When the magnesium cadmium zinc telluride Mg2CdZn5Te8 (space group R3m) is calculated with PBE, the crystallographic density D_x is 4.963 g cm⁻³, the average nearest-neighbor distance is 2.709 Å, the lattice parameter a is 4.457 Å, the lattice parameter c is 88.01 Å and the ⟨d_NN⟩ (Te site, 4-fold coordination) is 2.738 Å. We ran PBE+D3(BJ) on the zirconium sulfide ZrS2 (space group P6_3mc) and found that its crystallographic density D_x is 3.886 g cm⁻³, its average nearest-neighbor distance is 2.557 Å, its lattice parameter a is 3.638 Å, its lattice parameter c is 11.58 Å and its ⟨d_NN⟩ (Zr site, 6-fold coordination) is 2.557 Å. In experiments on ZrS2 (C6 (CdI2 type), P-3m1), the density is 3.87 g/cm³ (298 K). When PbGeSi (space group Imma) is calculated with PBEsol, the crystallographic density D_x is 6.287 g cm⁻³, the average nearest-neighbor distance is 2.490 Å, the lattice parameter a is 3.905 Å, the unit-cell edge length b is 4.295 Å, the lattice parameter c is 19.40 Å and the ⟨d_NN⟩ (Pb site, 4-fold coordination) is 2.873 Å. We ran PBEsol on intermetallic Zr3Ag (space group Pm-3m) (biaxial ε_∥ = -1.5%, (001) plane) and found that its crystallographic density D_x is 7.808 g cm⁻³, its average nearest-neighbor distance is 3.026 Å, its shortest Ag nearest-neighbour distance is 3.026 Å, its largest Ag–ligand distance in the first coordination shell is 3.080 Å and its out-of-plane strain ε_⊥ for the (001) orientation is 2.006 %. We ran PBE on intermetallic Co5Cu3 (space group P-6m2) and found that its crystallographic density D_x is 8.940 g cm⁻³, its average nearest-neighbor distance is 2.478 Å, its lattice parameter a is 2.510 Å, its lattice parameter c is 16.52 Å and its ⟨d_NN⟩ (Cu site, 12-fold coordination) is 2.545 Å. We ran PBEsol on zinc-blende GaP (space group F-43m) and found that its crystallographic density D_x is 4.165 g cm⁻³, its average nearest-neighbor distance is 2.354 Å, its lattice parameter a is 5.435 Å and its ⟨d_NN⟩ (P site, 4-fold coordination) is 2.354 Å. As measured, it has a density of 4.13 g/cm³ (zincblende, 300 K) and a = 5.45 Å (zincblende, table headed low temperature). When Sn2Sb2Te5 (space group P-1) (P-1 order with 39% unlike pairs) is calculated with PBEsol, the crystallographic density D_x is 6.373 g cm⁻³, the average nearest-neighbor distance is 2.985 Å, the lattice parameter a is 7.534 Å, the unit-cell edge length b is 7.538 Å and the lattice parameter c is 11.51 Å. When K2SnBr3I3 (space group Fmm2) is calculated with PBE, the crystallographic density D_x is 3.722 g cm⁻³, the average nearest-neighbor distance is 3.008 Å, the lattice parameter a is 10.96 Å, the lattice parameter c is 11.43 Å and the ⟨d_NN⟩ (K site, 12-fold coordination) is 4.013 Å. We ran PBE on L12 Pt3Mn (space group Pm-3m) (alternating spin-up and spin-down (111) planes) and found that its crystallographic density D_x is 17.50 g cm⁻³ and its average nearest-neighbor distance is 2.780 Å. When HgTiCO (space group P3m1) is calculated with PBEsol, the crystallographic density D_x is 7.737 g cm⁻³, the average nearest-neighbor distance is 1.939 Å, the lattice parameter a is 3.412 Å, the lattice parameter c is 5.886 Å and the ⟨d_NN⟩ (Ti site, 4-fold coordination) is 1.986 Å. When the magnesium cadmium zinc sulfide Mg2CdZnS4 (space group C2/m) is calculated with PBEsol, the crystallographic density D_x is 4.172 g cm⁻³, the average nearest-neighbor distance is 2.574 Å, the lattice parameter a is 12.17 Å, the unit-cell edge length b is 3.683 Å, the lattice parameter c is 6.399 Å and the conventional unit cell angle β is 100.2 deg. We ran PBE on BaMgB8 (space group Pmn21) and found that its crystallographic density D_x is 3.810 g cm⁻³, its average nearest-neighbor distance is 1.906 Å, its lattice parameter a is 4.448 Å, its unit-cell edge length b is 6.472 Å, its lattice parameter c is 7.514 Å and its ⟨d_NN⟩ (Ba site, 15-fold coordination) is 3.036 Å. We ran PBE on intermetallic La2CdGa (space group Amm2) and found that its crystallographic density D_x is 6.584 g cm⁻³, its average nearest-neighbor distance is 3.106 Å, its lattice parameter a is 4.784 Å, its unit-cell edge length b is 3.894 Å, its lattice parameter c is 12.46 Å and its ⟨d_NN⟩ (Ga site, 2-fold coordination) is 2.950 Å. When the bismuth arsenide BiAs (space group R3m) is calculated with PBE, the crystallographic density D_x is 8.142 g cm⁻³, the average nearest-neighbor distance is 2.849 Å, the lattice parameter a is 4.232 Å, the lattice parameter c is 11.20 Å and the ⟨d_NN⟩ (As site, 3-fold coordination) is 2.849 Å. When the barium mercury fluoride BaHgF4 (space group R-3m) is calculated with PBEsol, the crystallographic density D_x is 6.814 g cm⁻³, the average nearest-neighbor distance is 2.443 Å, the lattice parameter a is 4.184 Å, the lattice parameter c is 19.96 Å and the ⟨d_NN⟩ (Hg site, 8-fold coordination) is 2.467 Å. When CdCuPF (space group P-6m2) is calculated with LDA, the crystallographic density D_x is 5.595 g cm⁻³, the average nearest-neighbor distance is 2.237 Å, the lattice parameter a is 3.875 Å, the lattice parameter c is 5.157 Å and the ⟨d_NN⟩ (Cu site, 5-fold coordination) is 2.374 Å. When the ruthenium manganese sulfide RuMnS4 (space group Cmmm) is calculated with PBE (remark: not the ground state), the crystallographic density D_x is 4.581 g cm⁻³, the average nearest-neighbor distance is 2.305 Å, the lattice parameter a is 7.605 Å, the unit-cell edge length b is 7.606 Å, the lattice parameter c is 3.562 Å and the ⟨d_NN⟩ (S site, 3-fold coordination) is 2.318 Å. We ran PBE on Ga3Sb2P5 (space group R3m) and found that its crystallographic density D_x is 4.514 g cm⁻³, its average nearest-neighbor distance is 2.454 Å, its lattice parameter a is 3.933 Å, its lattice parameter c is 50.06 Å and its ⟨d_NN⟩ (Sb site, 4-fold coordination) is 2.763 Å. When Ti2O3 (space group R-3c) is calculated with LDA, the crystallographic density D_x is 4.798 g cm⁻³, the average nearest-neighbor distance is 1.982 Å, the lattice parameter a is 5.001 Å, the lattice parameter c is 13.78 Å and the ⟨d_NN⟩ (Ti site, 6-fold coordination) is 2.012 Å. Experimentally, it has a density of 4.49 g/cm³ (corundum) and a = 5.148, c = 13.636 Å (298 K). We ran PBEsol on TlGaSeTe (space group P4mm) and found that its crystallographic density D_x is 7.934 g cm⁻³, its average nearest-neighbor distance is 3.048 Å, its lattice parameter a is 3.410 Å, its lattice parameter c is 8.653 Å and its ⟨d_NN⟩ (Tl site, 13-fold coordination) is 3.461 Å. We ran PBEsol on the calcium hafnium tin oxide Ca2HfSnO6 (space group Fm-3m) and found that its crystallographic density D_x is 5.957 g cm⁻³, its average nearest-neighbor distance is 2.186 Å, its lattice parameter a is 8.081 Å and its ⟨d_NN⟩ (Ca site, 12-fold coordination) is 2.857 Å. When HfTa3C2O2 (space group P3m1) is calculated with PBE, the crystallographic density D_x is 13.77 g cm⁻³, the average nearest-neighbor distance is 2.261 Å, the lattice parameter a is 2.988 Å, the lattice parameter c is 12.12 Å and the ⟨d_NN⟩ (O site, 6-fold coordination) is 2.350 Å. When InGaTe3 (space group P63/mmc) is calculated with r2SCAN, the crystallographic density D_x is 5.845 g cm⁻³, the average nearest-neighbor distance is 2.835 Å, the lattice parameter a is 4.552 Å, the lattice parameter c is 17.96 Å and the first-shell ⟨d⟩ at the Te site is 2.917 Å. We ran PBEsol on Ga2Al2NSb3 (space group P-4m2) and found that its crystallographic density D_x is 5.018 g cm⁻³, its average nearest-neighbor distance is 2.449 Å, its lattice parameter a is 4.053 Å, its lattice parameter c is 11.54 Å and its ⟨d_NN⟩ (N site, 4-fold coordination) is 2.186 Å. When zinc-blende BP (uniaxial [110] strain of -1%) is calculated with PBE, the crystallographic density D_x is 2.976 g cm⁻³, the average nearest-neighbor distance is 1.959 Å, the shortest B nearest-neighbour distance is 1.959 Å, the largest B–ligand distance in the first coordination shell is 1.968 Å and the average Poisson strain is 0.113 %. As measured, unstrained BP (cubic, F-43m) has a density of 2.9 g/cm³ (298 K). When GaBN2 (space group P-6m2) is calculated with r2SCAN+rVV10, the crystallographic density D_x is 3.603 g cm⁻³, the average nearest-neighbor distance is 1.689 Å, the lattice parameter a is 2.926 Å, the lattice parameter c is 6.749 Å and the ⟨d_NN⟩ (Ga site, 3-fold coordination) is 1.689 Å. We ran PBE on alpha-PbO2-type GeO2 (space group Pbcn) and found that its crystallographic density D_x is 6.058 g cm⁻³, its average nearest-neighbor distance is 1.902 Å, its lattice parameter a is 4.375 Å, its unit-cell edge length b is 5.409 Å, its lattice parameter c is 4.847 Å and its minimum pair distance r_min around Ge sites is 1.902 Å. Experiment gives GeO2 (α, tetragonal, P42/mnm) a density of 6.239 g/cm³ (293 K). When AuScSSe (space group R3m) is calculated with PBE, the crystallographic density D_x is 7.085 g cm⁻³, the average nearest-neighbor distance is 2.657 Å, the lattice parameter a is 3.960 Å, the lattice parameter c is 18.27 Å and the ⟨d_NN⟩ (Sc site, 6-fold coordination) is 2.700 Å. When the iron tantalum selenide FeTaSe4 (space group P-6m2) is calculated with rev-vdW-DF2, the crystallographic density D_x is 7.493 g cm⁻³, the average nearest-neighbor distance is 2.510 Å, the lattice parameter a is 3.391 Å, the lattice parameter c is 12.30 Å and the ⟨d_NN⟩ (Se site, 3-fold coordination) is 2.510 Å. When Cs (space group Fm-3m) is calculated with PBEsol, the crystallographic density D_x is 2.014 g cm⁻³, the average nearest-neighbor distance is 5.371 Å, the lattice parameter a is 7.596 Å and the ⟨d_NN⟩ (Cs site, 12-fold coordination) is 5.371 Å. As measured, Cs (bcc, Im-3m) has a density of 1.873 g/cm³ (293.2 K). We ran PBEsol on intermetallic PdIr (space group P-3m1) and found that its crystallographic density D_x is 17.27 g cm⁻³, its average nearest-neighbor distance is 2.699 Å, its lattice parameter a is 2.727 Å, its lattice parameter c is 17.84 Å and its ⟨d_NN⟩ (Pd site, 12-fold coordination) is 2.745 Å. We ran PBE+D3(BJ) on As2Se3 (space group R-3m) and found that its crystallographic density D_x is 5.738 g cm⁻³, its average nearest-neighbor distance is 2.658 Å, its lattice parameter a is 3.772 Å, its lattice parameter c is 27.25 Å and its ⟨d_NN⟩ (As site, 6-fold coordination) is 2.706 Å. In experiments on As2Se3 (amorphous), the density is 4.65 g/cm³.